compound, symmetry, system, method, remark, result, experiment
tin silicide SnSi9, "R3m, rhombohedral", -, HSE, -, computed bandgap energy 0.36 eV, -
TaWMo2N4, P-3m1, at 3 GPa, r²SCAN, -, ΔV/V_0 -0.787 %, -
Zr3Ru intermetallic, "Immm, orthorhombic", -, GGA-PBEsol, -, formation enthalpy -0.30 eV/atom, -
cubic germanium monotelluride, "Fm-3m, cubic", -, LDA, -, average volume per atom 25.3 Å^3/atom, volume 27.16 Å³/atom (diffraction)
Ga2Al2PBi3, "R3m, rhombohedral", -, PET-MAD-S 1.6 (machine-learned potential), -, average volume per atom 29.3 Å^3/atom, -
MgLuCu2 intermetallic, "Fm-3m, cubic", -, r²SCAN, without LO-TO splitting, highest optical phonon frequency at Γ 243 cm-1, -
hafnium molybdenum niobium nitride HfMo2NbN4, "Pmm2, orthorhombic", -, r2SCAN+rVV10, "doubtful: the average over energy may be far from the value at the Fermi level itself, and can even change the other way", DOS within ~0.2 eV of E_F 0.288 states/eV per atom, -
calcium pyroantimonate (Ca2Sb2O7), "C2/m, monoclinic", -, r²SCAN, -, formation enthalpy -2.18 eV/atom, -
LaSbS2F2, Pmn21, "+2.25% biaxial strain in the (001) plane, other dimensions held", PET-OMAD-S (machine-learned potential), -, strain energy 8.430 meV per atom; avg. in-plane stress (+ = tension) 2.759 GPa, -
MoO2I2, Cc, on the lattice of MoO2Br2, HSE, -, computed bandgap energy 0.85 eV, -
iron cobalt germanide Fe2CoGe, "P4/mmm, tetragonal", -1% (100) biaxial strain, r²SCAN, -, average volume per atom 12.1 Å^3/atom, -
magnesium indium oxide Mg2In2O5, "R3m, rhombohedral", "uniaxial ε_[0001] = +3%, ε_⊥ = 0", GGA-PBEsol, -, lowest zone-center optical phonon frequency (negative if imaginary) 61.91 cm-1; average ε_∞ 4.146; zero-frequency electronic refractive index (directional average) 2.036; optical anisotropy Δn (n_e − n_o) -0.050, -
Zn5Se4Te, "R3m, rhombohedral", -, SevenNet-0 (machine-learned potential), -, incompressibility 54 GPa, -
Zr4B2SnGe, "P-6m2, hexagonal", -, HSE, -, formation enthalpy -0.70 eV/atom, -
indium gallium aluminum arsenide InGa3AlAs5, "Imm2, orthorhombic", -, GGA-PBEsol, -, formation enthalpy -0.30 eV/atom, -
CaSc2Pt3 intermetallic, "P4/mmm, tetragonal", -, r²SCAN, -, formation enthalpy -1.23 eV/atom, -